[GFN1-xTB (tight binding)] Ga3In2P5 (space group Cm, no. 8): V/N = 23.6 A^3/atom
[PET-OMAD-S (machine-learned potential)] AlGa2N3 (space group F222, no. 22): V/N = 11.1 A^3/atom
[DFT-LDA] CuSiAsS (space group R3m, no. 160): V/N = 18.3 A^3/atom
[HSE06 hybrid DFT] Bi2Fr9Sb (space group Immm, no. 71), -1.5% biaxial strain in the (010) plane: V/N = 54.5 A^3/atom
[PET-OMat-S (machine-learned potential)] Fe9Hf2Sc (space group R-3m, no. 166): V/N = 13.5 A^3/atom
[MACE-MPA-0 (machine-learned potential)] ZnCu3Ni4 (space group I4/mmm, no. 139): V/N = 11.6 A^3/atom
[SevenNet-0 (machine-learned potential)] UAs2 (space group Pnma): V/N = 21.4 A^3/atom [measured: UAs2 (P4/nmm): volume = 21.15 Å³/atom (diffraction)]
[r2SCAN meta-GGA] Zr5Te4 (space group I4/m, no. 87), -1.6% biaxial strain in the (001) plane: V/N = 24.9 A^3/atom [measured: unstrained Zr5Te4 (I4/m): volume = 24.74 Å³/atom (293 K, diffraction)]